Task: estimate the GGA-PBE result for the (112̄0) facet of ordered ZnS₀.₅Se₀.₅ (P3m1, #156) (d_slab = 9.9 Å).
Answer: ionization energy 5.9 eV

Task: estimate the GGA-PBE result for RbKPtCl6 (F-43m).
Answer: K0 12 GPa

Task: estimate the GGA-PBEsol result for BaSr (Pm-3m).
Answer: density of states N(E) averaged over approximately EF ± 0.4 eV 1.452 states/eV per atom, polycrystalline shear modulus in the Voigt-Reuss-Hill approximation 6.09 GPa, VRH Young's modulus 15.30 GPa, mixing energy relative to Ba and Sr in the Im3̄m structure 1.737 meV per atom and Poisson's ratio (Voigt–Reuss–Hill average) 0.257

Task: estimate the GGA-PBEsol result for a neutral C vacancy in SiC (I-4m2) (under +1% of biaxial strain in the (001) plane, 32-atom cell).
Answer: mean outward NN displacement Δr around the defect -0.012 Å and greatest distance moved by any host atom 0.076 Å

Task: estimate the GGA-PBE result for a 2D form of ordered Zr₀.₅Ti₀.₅S₁.₂₅Se₀.₇₅ (remark: doubtful: it includes the strain energy of another functional's geometry).
Answer: formation energy -1.3 eV atom⁻¹

Task: estimate the PET-MAD-S 1.6 (machine-learned potential) result for the (100) facet of ferroelectric orthorhombic hafnium oxide (d_slab = 10.5 Å).
Answer: surface energy γ 1.5 J/m^2

Q: What does GGA-PBEsol give for ordered Hf₀.₅Zr₀.₅SiSe₀.₅S₀.₅ (Imm2, #44)?
A: The largest normal-mode wavenumber at the simulation cell's Brillouin-zone center is 413.4 cm-1 and the mixing energy relative to Zr₂Si₂SeS and Hf₂Si₂SeS in the P4mm structure is -0.002 meV per atom.

Task: estimate the AM05 result for the (100) surface of TaNb (Cmmm) (9.8 Å film) (remark: doubtful: it includes the strain energy of another functional's geometry).
Answer: surface energy γ 2.8 J/m^2

Task: estimate the PW91 result for 1T-chromium ditelluride.
Answer: net magnetization 0.8 μB per atom
When it is measured, the saturation moment per atom is 0.7 μB (magnetisation).

Q: What does GGA-PBE give for a (100) film of TiAl4 (about 11 Å thick ({210} on the underlying cubic axes))?
A: The workfunction is 4.4 eV.

Task: estimate the GGA-PBEsol result for a neutral lanthanum vacancy defect (Vac_La) in H5 La2 (I4₁/amd, #141) (supercell of 28 atoms).
Answer: mean outward NN displacement Δr around the defect 0.268 Å and greatest distance moved by any host atom 0.434 Å

Task: estimate the DFT-LDA result for SnBiSbTe4 (R3m).
Answer: polycrystalline shear modulus in the Voigt-Reuss-Hill approximation 27.42 GPa, VRH Young's modulus 67.73 GPa, elastic stiffness c11 85.77 GPa, elastic stiffness c12 20.72 GPa, elastic stiffness c13 29.84 GPa and elastic stiffness c33 55.73 GPa